Computed values

compound; space group; case; expt.; method; remark; result
cubic perovskite BZO; -; -; shear modulus = 103 GPa, Young's modulus = 240.5 GPa (polycrystal, 96% dense, 298 K); PBEsol+U; -; "Voigt–Reuss–Hill shear modulus 98.03 GPa; modulus of elasticity (Hill average) 245.0 GPa; elastic constant C11 323.9 GPa; elastic constant C12 82.65 GPa; elastic constant C44 85.32 GPa"
MgZn4Se4Te; Imm2; -; -; BLYP; doubtful; directionally averaged hole effective mass (harmonic mean) 0.316 m_e
Ca2InAgTe4; #10; -; -; MS2; -; near-Fermi-level density of states (DOS, window half-width ≈ 0.2 eV) 0.220 states/eV per atom
Nb2Co; #164; biaxial ε_∥ = -1%, (0001) plane; -; PBEsol+DMFT; -; "maximum dynamically screened moment of a d shell in the paramagnetic state 0.654 Bohr magnetons; highest instantaneous on-site magnetic moment of the d electrons 1.747 Bohr magnetons; quasiparticle mass enhancement factor m*/m_b 1.803"